DFT results

formula, space group, system, method, result, experiment
LiAlSiS4, I222, -, time-dependent r2SCAN, energy loss at the strongest EEL peak by time-dependent density functional theory 18.3 eV, -
tetragonal scheelite bismuth vanadate, -, temperature: 300, r2SCAN, κL along c at 300 K (r2SCAN-BTE) 1.31 W/(m·K), "BiVO4 (C2/c): thermal conductivity = 1.74 W/(m K) (polycrystal, 96% dense, 295 K, laser flash diffusivity with DSC heat capacity)"
ScMnN₂, C2/m, (111) facet, r2SCAN, surface energy 0.89 J/m2, -
LiTaO2, R-3m, -, r2SCAN+rVV10, "plasma energy (minimum over polarisation directions) 0.82 eV; ωp,mid/ωp,max (principal values) 1; total solar absorptance of a smooth, flat surface 38 %; visible light transmittance of a film 10 nm thick 71 %; localised surface plasmon Q factor (−ε1/ε2) for 633 nm light 3.28; spectral reflectance at 633 nm 64 %", -
W₃Ge, Pm3̄n, -, r2SCAN, theoretical VBM–CBM gap 0.00 eV, -
CrGa₂Cu₃O₆, P6₃/mcm, -, r2SCAN+U, magnetic moment per atom 0.00 Bohr magnetons per atom, -
NaAg5Si3O9, P21/c, -, r2SCAN, B0 53 GPa, -
Ga₆LiSi, Cmce, (010) facet, r2SCAN+rVV10, surface energy 0.86 J/m2, -
SnWO4, Pnna, temperature: 300, "derived from AMSET without the carriers' screening of phonons (r2SCAN's bands fitted to HSE06's, with spin-orbit coupling), and from the phonons' Boltzmann equation (r2SCAN+U)", "figure of merit zT at 900 K and optimal electron doping, with κl scaled from its 300 K value 0.29", -
MnP-type palladium monosilicide, Pnma, -, r2SCAN, cell volume per atom 14.8 Å3/atom, volume = 14.51 Å³/atom (diffraction)
Al₄NiYSi₂, R3̄m, -, r2SCAN, crystallographic density Dx 3.58 g cm⁻³; decomposition energy (negative if stable) -18 meV atom⁻¹; cohesive energy 4.56 eV/atom; electronic density of states at the Fermi level N(EF) 0.19 per eV per atom, -
MoOsSr₂O₆, P2₁/c, -, r2SCAN+U, largest atomic magnetic moment 1.50 μB; saturation magnetization 0.00 T, -